formula  space group  system  method  remark  result  experiment
In4Au3  #220  neutral In vacancy, gold-rich, 28 atoms/cell  vdW-DF-C09  doubtful: it includes the strain energy of another functional's geometry  defect formation energy 1.00 eV  -
(1 1 1) L12 Sn3U surface  -  10.5-Å-thick slab  GGA-PBEsol  not the ground state; doubtful  computed Eg 0.00 eV  bulk Sn3U (Pm-3m): band gap 0 eV (a metal, no gap)
Co4Nb2VHf5  #139  -  HSE  doubtful: it includes the strain energy of another functional's geometry  ΔHf -0.23 eV/atom  -
(1 0 1) Cd2GeSe4 surface  #121  21.0-Å-thick slab  SCAN+rVV10  -  EA 4.47 eV  -